[PBE] β-CuCl (remark: without LO-TO splitting): highest phonon wavenumber at q = 0 (without LO–TO splitting) = 246 cm-1 [experiment: CuCl (F-43m): highest zone-centre phonon = 173 cm⁻¹ (single crystal, 80 K, Raman)]
[PBE+D3(BJ)] WMo2ReS8 [P3m1], +0.5% biaxial strain in the (0001) plane: cell parameter a = 3.164 Å, length of lattice vector c = 23.95 Å, density = 6.542 g/cm3, mean nearest-neighbour distance = 2.402 Å, smallest first-neighbour distance of tungsten = 2.410 Å, longest center-to-vertex distance in the W coordination polyhedron = 2.411 Å
[HSE06] LiBiBr4, nanosheet, +0.5% in-plane biaxial strain: calculated minimum vertical band gap = 3.544 eV
[GFN1-xTB (tight binding)] ordered Sn0.5Ge0.25Si0.25 [R3m], [11-20] axis strained uniaxially by -1.2%: strain energy = 0.334 meV/atom, uniaxial stress (tension positive) = -0.366 GPa
[PBEsol] RuBC [P-6m2] (remark: not the ground state): magnetic moment per atom = 0.21 μB per atom
[LDA] LuTaO4 [I-4m2]: ε(0) = 39.6 [experiment: LuTaO4 (M'-type fergusonite, P2/a, P2/c): static permittivity = 16.2 (ceramic, 300 K, infrared reflectivity fit)]
[r2SCAN] Na3As-type Rb3As, +2% biaxial strain parallel to (0001): lowest zone-center optical phonon frequency (negative if imaginary) = 34.70 cm-1
[r2SCANh] Ga2AlSbAs2 [Imm2]: calculated minimum vertical band gap = 1.337 eV
[PET-OMat-S (machine-learned potential)] ordered Cd0.5Hg0.5Se [P3m1], uniaxially strained by +1.5% along [1-100], zero transverse strain (remark: without LO-TO splitting): highest phonon wavenumber at q = 0 (without LO–TO splitting) = 165 cm-1
[PBE] CuSnF6 [R-3]: mean atomic volume = 14.5 Å³ per atom [experiment: volume = 13.12 Å³/atom (diffraction)]
[CHGNet 0.3.0 (machine-learned potential)] Zr3TaAl2C2 [P3m1], uniaxially strained by +1.5% along [0001], zero transverse strain: strain energy = 1.829 meV/atom, uniaxial stress (tension positive) = 2.127 GPa
[PBEsol] Al3AsSb2 [Imm2]: calculated band-gap energy = 0.95 eV